Compound	Symmetry	Functional	Volume [Å³ per atom]	experimental value
In2SeS	P3m1	PET-MAD-S 1.6+D3(BJ) (machine-learned potential)	27.7	-
B2 CuZn	-	PET-OMAD-S (machine-learned potential)	12.3	volume 12.77 Å³/atom (diffraction)
rock-salt MgSe	-	DFT (PBEsol)	20.2	-
monoclinic Ga<sub>2</sub>O<sub>3</sub>	-	MACE-MPA-0 (machine-learned potential)	10.9	volume 10.44 Å³/atom (273 K, diffraction)
SnO<sub>2</sub>	P6<sub>3</sub>/mmc	rigid-ion Morse (force field)	29.0	SnO2 (P42/mnm): volume 11.91 Å³/atom (diffraction)
La<sub>5</sub>YTa<sub>2</sub>O<sub>14</sub>	C2/m	DFT (PBEsol)	14.4	-
GaAlN<sub>2</sub>	R3m	PET-OMat-S (machine-learned potential)	11.2	-
NbWMo<sub>2</sub>S<sub>8</sub>	P-6m2	GFN1-xTB (tight binding)	17.2	-
Sc<sub>2</sub>AlN<sub>3</sub>	Immm	MACE-MPA-0 (machine-learned potential)	10.5	-
YCoNi<sub>3</sub>B	C222	DFT (PBEsol)	11.9	-
MnFeNi<sub>2</sub>	Pmmm	PET-OMat-S (machine-learned potential)	11.7	-
AgF	I4/mmm	DFT (PBEsol)	14.5	AgF (Fm-3m): volume 14.89 Å³/atom (diffraction)
Cs<sub>2</sub>LiCoF<sub>6</sub>	R-3m	r2SCAN meta-GGA	15.8	-
C<sub>3</sub>Si<sub>5</sub>	R3m	MACE-MPA-0 (machine-learned potential)	12.2	-
RbGdSe2	R-3m	MACE-MPA-0 (machine-learned potential)	32.1	volume 30.84 Å³/atom (153 K, diffraction)
bismoclite (BiOCl)	-	MACE-MPA-0+D3(BJ) (machine-learned potential)	18.6	volume 18.49 Å³/atom (293 K, diffraction)